## Ga3 V1 Zn3 (R3̄m, #166)
DFT (r2SCAN) results
lattice constant a: 5.284 Å
lattice constant c: 13.50 Å
density: 6.963 g/cm³
mean distance to the nearest neighbour: 2.642 Å

## rock salt TaC, +1.5% uniaxial deformation along [111]
DFT (r2SCAN) results
lattice constant a: 4.473 Å
density: 14.33 g/cm³
mean distance to the nearest neighbour: 2.236 Å
shortest distance from C to its first shell of neighbours: 2.236 Å
longest distance from C to its first shell of neighbours: 2.236 Å
mean transverse strain: -0.407 %
expt.: unstrained TaC (cubic, Fm-3m): a = 4.454 Å; unstrained TaC (fcc, Fm-3m): density 14.5 g/cm³

## Sb1 Sc2 (P4/nmm, #129)
DFT (r2SCAN) results
lattice constant a: 4.218 Å
lattice constant c: 7.811 Å
density: 5.059 g/cm³
mean distance to the nearest neighbour: 2.953 Å
mean distance from Sc to its 5 nearest neighbours: 3.000 Å
expt.: a = 4.211, c = 7.814 Å (293 K, diffraction)

## Cs2Bi2O5 (P1), -1.5% uniaxial strain along [100]
DFT-PBEsol results
lattice constant a: 5.802 Å
lattice constant b: 6.689 Å
lattice constant c: 6.953 Å
density: 6.059 g/cm³
mean distance to the nearest neighbour: 2.275 Å
shortest distance from Cs to its first shell of neighbours: 2.879 Å

## HfZrTiS6 (Cm), -1.2% uniaxial strain along [010]
r2SCAN+D3(BJ) results
lattice constant a: 13.22 Å
lattice constant b: 3.534 Å
lattice constant c: 8.495 Å
density: 4.421 g/cm³
mean distance to the nearest neighbour: 2.479 Å
shortest distance from Zr to its first shell of neighbours: 2.537 Å

## Br6 Rb2 Te1 (I4/m, #87)
hybrid DFT (HSE06) results
lattice constant a: 7.720 Å
lattice constant c: 11.20 Å
density: 3.869 g/cm³
mean distance to the nearest neighbour: 2.913 Å

## K2TiTeO6 (Fm-3m)
DFT (r2SCAN) results
lattice constant a: 7.815 Å
density: 4.866 g/cm³
mean distance to the nearest neighbour: 2.100 Å

## Al1 Cl1 Se1 (P1̄, #2)
HSE06+D3 results
lattice constant a: 14.37 Å
lattice constant b: 3.786 Å
lattice constant c: 6.770 Å
density: 2.834 g/cm³
mean distance to the nearest neighbour: 2.203 Å
mean distance from Se to its 3 nearest neighbours: 2.429 Å
expt.: Al1 Cl1 Se1 (monoclinic, P21/m): density 2.43 g/cm³

## O2 Se1 (Pmc2₁, #26)
HSE06+D3 results
lattice constant a: 5.071 Å
lattice constant b: 4.499 Å
lattice constant c: 7.813 Å
density: 4.136 g/cm³
mean distance to the nearest neighbour: 1.676 Å
shortest distance from O to its first shell of neighbours: 1.617 Å
expt.: O2 Se1 (selenolite, tetragonal, P42/mbc): density 4.161 g/cm³ (299 K, X-ray diffraction)

## F3 Pb1 (Fm3̄m, #225)
hybrid DFT (HSE06) results
lattice constant a: 9.016 Å
density: 4.788 g/cm³
mean distance to the nearest neighbour: 2.114 Å
mean distance from F to its nearest neighbour: 2.068 Å

## Br5 I1 In1 Na2 Sb1 (P1, #1)
DFT (r2SCAN) results
lattice constant a: 7.494 Å
lattice constant b: 7.546 Å
lattice constant c: 8.135 Å
density: 3.870 g/cm³
mean distance to the nearest neighbour: 2.906 Å

## rock salt ZrC (Fm3̄m, #225)
DFT (r2SCAN) results
lattice constant a: 4.711 Å
density: 6.557 g/cm³
mean distance to the nearest neighbour: 2.356 Å
expt.: a = 4.689 Å (NaCl type), density 6.46 g/cm³ (fcc)

## Se2 Te2 Ti1 Zr1 (P3m1, #156), +1% uniaxial deformation along [112̄0]
r2SCAN+D3(BJ) results
lattice constant a: 3.777 Å
lattice constant c: 12.86 Å
density: 5.738 g/cm³
mean distance to the nearest neighbour: 2.686 Å
shortest distance from Te to its first shell of neighbours: 2.804 Å
longest distance from Te to its first shell of neighbours: 2.898 Å

## Bi1 In1 O6 Sb1 Sc1 (R3, #146), at p = 4 GPa
DFT (r2SCAN) results
lattice constant a: 5.788 Å
lattice constant c: 14.29 Å
density: 7.046 g/cm³
mean distance to the nearest neighbour: 2.061 Å
shortest distance from In to its first shell of neighbours: 2.105 Å
longest distance from In to its first shell of neighbours: 2.214 Å

## O8 Sc3 Y1 (Cm, #8), -0.8% isotropic strain within the (010) plane
DFT (r2SCAN) results
lattice constant a: 12.76 Å
lattice constant b: 3.492 Å
lattice constant c: 6.568 Å
density: 4.401 g/cm³
mean distance to the nearest neighbour: 1.895 Å
shortest distance from Sc to its first shell of neighbours: 2.045 Å

## Au1 Ge1 Y1 (P6₃mc, #186)
DFT-PBEsol results
lattice constant a: 4.413 Å
lattice constant c: 7.217 Å
density: 9.782 g/cm³
mean distance to the nearest neighbour: 2.727 Å
expt.: a = 4.41, c = 7.309 Å (diffraction)